Formula  Symmetry  System  Functional  Remark  Result  experiment
ordered Hf₀.₅Ti₀.₅O₂  C2/m  +3% equibiaxial strain in (010), other strain components zero  HSE06  -  theoretical smallest direct gap 4.350 eV  -
Co1 O4 Sb1  I-4m2  biaxially strained by -0.8% in the (100) plane  PBEsol  -  volume 11.8 Å³ per atom  -
alpha-cristobalite SiO2  P41212  +2% biaxial strain in the (110) plane  Tersoff (force field)  -  energy relative to the unstrained cell 2.677 meV/atom; mean in-plane stress, positive in tension 1.425 GPa  -
MnFeNi6  P4/mmm  -  r2SCAN  -  magnetic moment 1.36 μB per atom  -
KO₃Cl phase II  -  -  PBEsol  -  static dielectric constant 5.7  KO3Cl (P21/m): static permittivity 5.1 (295 K, dielectric measurement at 2 MHz)
B2PN  P-4m2  -1.6% biaxial strain in the (001) plane  PET-OMat-S (machine-learned potential)  -  volume 8.6 Å³ per atom  -
Al1 Ga1 In4 N6  Cm  ε_[001] = +2%, uniaxial  GFN1-xTB (tight binding)  -  energy relative to the unstrained cell 1.484 meV/atom; uniaxial stress, positive in tension 1.529 GPa  -
Ag3Fe2VO6  C2/m  -  PBE+U  -  volume 12.9 Å³ per atom  -
Hf1 Pt1 Se6 Ti1  P3m1  biaxially strained by +4.5% in the (0001) plane  r²SCAN+rVV10  doubtful  density of states within about 0.2 eV of the Fermi level 0.225 states/eV per atom  -
CuPt-ordered In₀.₅Ga₀.₅Sb  -  at p = 4 GPa  PBEsol  -  lattice constant a 4.357 Å; lattice constant c 21.45 Å; density 6.048 g/cm³; mean distance to the nearest neighbour 2.632 Å; shortest distance from Sb to its first shell of neighbours 2.587 Å; longest distance from Sb to its first shell of neighbours 2.749 Å  -
TlCr3TaO9  P-6c2  -  PBE+U  -  lattice constant a 7.210 Å; lattice constant c 10.51 Å  -
Mg6CdZnO8  P4/mmm  +1.5% biaxial strain in the (001) plane  PBE  -  lattice constant a 4.429 Å; lattice constant c 8.578 Å; density 4.457 g/cm³; mean distance to the nearest neighbour 2.109 Å; shortest distance from O to its first shell of neighbours 2.002 Å; longest distance from O to its first shell of neighbours 2.287 Å  -
B2 O6 Pb1 Sn1  R-3  -  r2SCAN  -  theoretical band gap 3.94 eV  -
B1 Sc3 Sn1  Pm-3m  -  PBEsol  -  lowest optical phonon at the zone centre (negative if imaginary) 126.9 cm⁻¹  -
Al2 N6 Sc1 Y3  Pmmm  -  PBEsol  -  hole mass (harmonic mean over directions) 0.298 m_e  -
AgCrSeTe  R3m  at 2 GPa  RPBE  -  volume 28.5 Å³ per atom  -